Calculated properties

Formula; Space group; System; experiment; Theory; Remark; Result
BaFeO3; Pm-3m; -2.25% biaxial strain in the (001) plane; unstrained BaFeO3 (R3m): volume = 13.08 Å³/atom (293 K, diffraction); LDA+U; -; V/N 11.4 Å³/atom
Ca4Fe; Pm-3m; -; -; LDA; -; computed E_gap 0.00 eV
tetragonal AlKO4Sn; No. 82; -; -; LDA; doubtful: it relaxed to a cell whose proportions differ from the given one's by over 8%; CBM effective mass 0.49 m₀
YIrH6; R-3m; -; -; PBEsol; -; lowest optical phonon frequency at Γ (imaginary shown as negative) 63.16 cm-1
trigonal Al3InN2P2; No. 156; -; -; PET-OMat-S (machine-learned potential); -; V/N 16.3 Å³/atom
orthorhombic C2Hf3N2Ti; No. 25; -; -; MACE-MPA-0 (machine-learned potential); -; ΔHf -1.44 eV/atom
monoclinic Ag2PdPt5; No. 10; -; -; r²SCAN; -; ΔHf -0.03 eV/atom
stannite-type CdCu2SiTe4; -; -3% axial strain in the [100] direction; -; r²SCAN; -; "energy relative to the unstrained structure 3.234 meV atom⁻¹; uniaxial tensile stress (negative in compression) -1.197 GPa"
orthorhombic Mn5Si; No. 65; -; -; PET-OMat-S (machine-learned potential); -; lowest optical phonon frequency at Γ (imaginary shown as negative) 153.5 cm-1
tetragonal Al3Co4Fe; No. 123; -; -; PBEsol; -; V/N 11.2 Å³/atom
HfSi2C3; P3m1; -; -; optB88-vdW; -; reciprocal of the direction-averaged inverse hole effective mass 2.260 m₀
trigonal I6Pb2Zn; No. 162; at the lattice parameters of Pb2CdI6; -; SCAN+rVV10; -; computed min. direct gap 2.643 eV
ZrTe; P-6m2; +2.4% biaxial strain in the (10-10) plane, other dimensions held; -; PET-OMat-S (machine-learned potential); without LO-TO splitting; highest-frequency Γ mode without LO–TO splitting 188 cm-1
2H-SnS2; P-3m1; +2.25% shear strain between [1-100] and [0001]; -; r²SCAN+rVV10; -; "energy relative to the unstrained structure 0.311 meV atom⁻¹; shear stress σs 0.189 GPa"
cubic Au2GaMn; No. 225; -1.2% axial strain in the [110] direction; -; HSE06; without LO-TO splitting; highest-frequency Γ mode without LO–TO splitting 173 cm-1
hexagonal CCsFO3Pb; No. 187; under biaxial strain of +1% in the (0001) plane; unstrained CCsFO3Pb (P-6m2): volume = 18.35 Å³/atom (293 K, diffraction); PBEsol; -; V/N 18.0 Å³/atom
orthorhombic NbSi; No. 63; -; -; rSCAN; doubtful: it includes the strain energy of another functional's geometry; ΔHf -0.60 eV/atom
rhombohedral CuO2Sc; -; -; -; PBEsol; -; ΔHf -2.44 eV/atom
orthorhombic AsF5N2; No. 71; -; -; HSE06+D3(BJ); -; V/N 16.5 Å³/atom
orthorhombic STe2Zn3; No. 36; -; -; PBEsol; -; static dielectric constant κ 10.7
Ag2TeI6; P-31m; -; -; rVV10; -; lowest optical phonon frequency at Γ (imaginary shown as negative) 12.07 cm-1
NiAs-type CuSn; -; -; -; PBEsol; -; "phonon-limited basal-plane resistivity at 300 K 4.979 μΩ cm; phonon-limited resistivity along the c axis at 300 K 6.673 μΩ cm; electron-phonon coupling parameter 0.320; electron mean free path at 300 K 17.16 nm"
HfMnAuRh; F-43m; on the lattice of HfMnRuRh; -; HSE06; -; lowest optical phonon frequency at Γ (imaginary shown as negative) 113.7 cm-1
rhombohedral PtRh; No. 166; -; -; r²SCAN+SOC; -; "density of states within about 0.2 eV of the Fermi energy 1.549 states/eV per atom; average Fermi velocity 4.127 10⁵ m/s; free-carrier plasma energy averaged over all directions 7.679 eV; in-plane Drude plasma frequency 7.668 eV; ωp ∥ c 7.700 eV; bulk resistivity × MFP, directional mean 4.200 10⁻¹⁶ Ω m²"